- MoSeTe (space group P63mc): HSE06@PBE theoretical minimum direct band gap 1.775 eV
- ZrTiSi₂ (space group Pmn2₁), neutral nitrogen in an interstitial position, 32-atom supercell, referenced to the pure elements: GGA-PBEsol defect formation energy -0.02 eV
- trigonal K₃NaSe₂O₈: HSE03 theoretical band-gap energy 5.65 eV
- RbAu₄In₆ (space group P-6m2): r²SCAN unit-cell parameter a 8.229 Å, lattice constant c 4.436 Å [expt.: a = 8.079, c = 4.486 Å (293 K, X-ray diffraction)]
- ZrSn₃AsTe₇ (space group R-3m), dopant pair: middle: GGA-PBEsol density of states within about 0.4 eV of the Fermi energy 0.581 states/eV per atom
- γ-TiCu (100) surface (space group P4/nmm), 7.8 Å thick film: GGA-PBE γ_surf 2.01 J/m^2
- Sr₂AlNbO₆ (space group P4/mmm): GGA-PBEsol (remark: doubtful) orientationally averaged effective hole mass (harmonic average) 1.345 m_e
- LiAlS₂ (space group P3m1), neutral vacant aluminum site, 36-atom supercell, referenced to the pure elements: revPBE+D3(BJ) (remark: doubtful: it includes the strain energy of another functional's geometry) defect formation energy 3.59 eV
- Hf₂Ta₃ (110) surface (space group C2/m), 8.8 Å thick film: GGA-PBE (remark: doubtful: it includes the strain energy of another functional's geometry) γ_surf 2.31 J/m^2
- Ta₂NbSi₆ (001) surface (space group C222), 19.7 Å thick film: LDA (remark: doubtful: it includes the strain energy of another functional's geometry) γ_surf 2.74 J/m^2
- byströmite (MgSb₂O₆), (100) surface plane, 4.7 Å thick film: MS2 (remark: doubtful: it includes the strain energy of another functional's geometry) γ_surf 1.42 J/m^2
- CdZnTe₂ (11-20) surface (space group P3m1), 6.6 Å thick film: r²SCAN mean distance to the closest neighbouring atom 2.652 Å, extent of the slab's atomic coordinates along the surface normal 4.987 Å, shortest nearest-neighbor distance 2.577 Å
- NaS₂ (110) surface (space group I-42d), 10.3 Å thick film: PBE+D3 theoretical minimum direct band gap 1.841 eV
- Li₂AlGa₂As (space group P3m1): PBE+D3(BJ) (remark: doubtful: it includes the strain energy of another functional's geometry) formation energy per atom -0.27 eV per atom
- MgBe₂As₂ (11-20) surface (space group P-3m1), 7.5 Å thick film: r²SCAN γ_surf 0.76 J/m^2
- CoFe (010) surface (space group P2₁/m), 8.0 Å thick film: GGA-PBEsol work function 4.71 eV
- W2S3Se (space group P3m1), neutral F interstitial, 24-atom cell, from the pure elements: PET-MAD-S 1.6 (machine-learned potential) (remark: doubtful: it includes the strain energy of another functional's geometry) defect formation energy 1.76 eV
- Si8Ge7S (space group R3m), far pair: GFN1-xTB (tight binding) (remark: doubtful: the reference from which the result counts may be unsound) pair interaction energy E_int (negative values indicate attraction) 1.634 eV
- Hg₄Zn₂SeS₂Te₃ (space group Pm): PET-OMAD-S (machine-learned potential) atomic volume 28.0 Å³/atom
- SnGeO₄ (001) surface (space group P2₁/c), 5.1 Å thick film: GGA-PBEsol conduction band minimum below the vacuum level 6.33 eV
- Cs₂TaCl₆ (111) surface (space group Fm-3m), 12.3 Å thick film: r²SCAN work function 3.20 eV
- W₃MoSe₈ (space group Pmm2), substitutional phosphorus impurity at the selenium site (site 3 of 4), 1 of 16 replaced: PBE+D3(BJ) energy of substitution 1.14 eV
- LiAgO (space group P-42m), Pd substituting for Li, 1 in 8: GGA-PBE unit-cell parameter a 4.518 Å, lattice constant c 8.976 Å, mean dopant-site bond length (CN = 2) 2.038 Å, relative variation of the volume per atom 1.760 %
- GeP (space group C2/m), atomically thin sheet, 1-layer slab: PBEsol+D3(BJ) conduction band minimum below the vacuum level 4.02 eV
- MgZnO2 (space group R-3m), F substituting for O, 1 in 14: GGA-PBE unit-cell parameter a 3.069 Å, lattice constant c 15.00 Å, mean dopant-site bond length (CN = 6) 2.291 Å, relative variation of the volume per atom 3.172 %
- Pb₂SeTe (space group R-3m): revTPSS (remark: doubtful: it includes the strain energy of another functional's geometry) formation energy per atom -0.48 eV per atom
- pyrite-type PdSe₂: r²SCAN density ρ 7.240 g/cc, mean distance to the closest neighbouring atom 2.466 Å, unit-cell parameter a 6.236 Å, average distance d_avg from Se to the 4 nearest atoms 2.560 Å [expt.: PdSe2 (distorted pyrite-type orthorhombic, Pbca): density 6.77 g/cm³]
- CoPtPdNi (110) surface (space group P4mm), 5.6 Å thick film: GGA-PBEsol γ_surf 2.37 J/m^2
- Cr3S4 (space group C2/m), (001) surface, 10.4 Å film: GGA-PBEsol (remark: not the ground state) mean distance to the closest neighbouring atom 2.274 Å, extent of the slab's atomic coordinates along the surface normal 9.716 Å, shortest nearest-neighbor distance 2.188 Å
- alpha-cristobalite-like CO₂, substitutional antimony impurity at the carbon site, Sb doping level: 12.5%: LDA net spin magnetization integrated over the cell 1 Bohr magnetons, max. atomic spin moment m_s 0.422 Bohr magnetons
- Cd4Te3S (space group Pm-3m): GGA-PBE (remark: doubtful: it includes the strain energy of another functional's geometry) formation energy per atom -0.27 eV per atom
- WC-type TaC (11-20) surface, 10.6 Å thick film: GGA-PBE (remark: doubtful: it includes the strain energy of another functional's geometry) γ_surf 2.62 J/m^2 [expt.: TaC (phase not stated): mean surface energy 1.29 J/m² (1373 K)]